DFT results

triclinic Cl3 F1 P1 Rb1 (space group P1), same cell size and shape as RbAsCl3F by HSE06 hybrid DFT → lowest zone-center optical phonon frequency (negative if imaginary) 35.71 cm^-1
trigonal Al3 Ba3 Ge2 O14 Sb1 (space group P321) by r2SCAN meta-GGA (remark: without LO-TO splitting) → highest-frequency Γ mode without LO–TO splitting 870 cm^-1
Lu3YO6 (space group P3m1) by DFT (PBEsol) (remark: doubtful) → average κL at 300 K 3.368 W m⁻¹ K⁻¹, κL perpendicular to c at 300 K 3.613 W m⁻¹ K⁻¹, c-axis component of the lattice thermal conductivity tensor at 300 K 2.877 W m⁻¹ K⁻¹, isotropic average of the lattice thermal conductivity tensor at 300 K in the absence of isotopic disorder 3.369 W m⁻¹ K⁻¹
rhombohedral Al3 Ga2 N5 (space group R3m), at 4 gigapascals by mTASK → calculated E_gap 4.21 eV; vs lab value: Al0.6Ga0.4N (alloy, wurtzite, P63mc): band gap = 4.72 eV (film, 295 K, optical transmission)
Ta2AuZn (space group P4/mmm) by OFR2 → volume 16.2 A^3/atom
monoclinic Se6 Sn2 Ti1 (space group C2/m) by r²SCAN+rVV10 → lowest zone-center optical phonon frequency (negative if imaginary) -109.7 cm^-1
hexagonal Al2 Pt3 Sr1 (space group P6/mmm) by HSE06 hybrid DFT (remark: doubtful: it includes the strain energy of another functional's geometry) → formation enthalpy -1.16 eV atom⁻¹
orthorhombic La2 Pd2 Sn1 (space group Immm) by HISS+SOC → density of electronic states g(E) within roughly 0.2 eV on either side of the Fermi level 0.218 states/eV per atom